DFT results

TaNbRu2Co4 (Pmm2)
functional: r2SCAN-L
calculated E$_g$: 0.0 eV

SnZnGe$_2$O$_6$ (R3, No. 146)
functional: N12-SX
remark: doubtful: the result may have an error that comes from the set-up or the analysis
median of the energy distribution of optical transitions: 9.735 eV

YGaBr6 (Fm-3m)
functional: mTASK
remark: doubtful
orientationally averaged effective hole mass (harmonic average): 1.423 m0

CuZn$_5$Ga$_4$ (R-3m, No. 166)
functional: SevenNet-l3i5 (machine-learned potential)
remark: doubtful: it relaxed to a cell whose proportions differ from the given one's by over 8%; without LO-TO splitting
highest-frequency Γ mode without LO–TO splitting: 209 cm-1

TaCuAl (Imma, No. 74)
functional: EAM (force field)
remark: doubtful: it relaxed to a cell whose proportions differ from the given one's by over 8%
mean atomic volume: 15 Å^3/atom

Ta$_2$V$_4$FeIr (Pm, No. 6)
functional: PBEsol
unit cell dimension a: 4.822 Å
lattice constant b: 4.780 Å
lattice parameter c: 4.847 Å
ρ$_{calc}$: 12.09 g/cm3
average distance from each atom to its closest neighbor: 2.447 Å
β angle of the conventional unit cell: 90.11 degrees

Kr (Fm-3m), at 2 GPa
functional: LDA+SOC
orientationally averaged effective hole mass (harmonic average): 1.306 m0

ordered In$_{0.5}$Al$_{0.5}$BP$_2$ (I-42m, No. 121)
functional: B1WC
calculated E$_g$ (direct): 1.371 eV

Pd$_5$SnP (P4/mmm, No. 123)
functional: PET-OMAD-S (machine-learned potential)
formation energy: -0.6 eV atom⁻¹

Li3PO4 (P-43m)
functional: vdW-DF2
mean atomic volume: 10 Å^3/atom
experiment: Li3PO4 (Pnma): volume 9.83 Å³/atom (diffraction)

CuAuAl$_2$Se$_4$ (I-4, No. 82), P = 4 GPa
functional: HSE06
volume change: -5.165 %

MoPt$_3$Si$_2$ (P4/mmm, No. 123)
functional: HSE06
DOS within ~0.2 eV of E$_F$: 0.473 states/eV per atom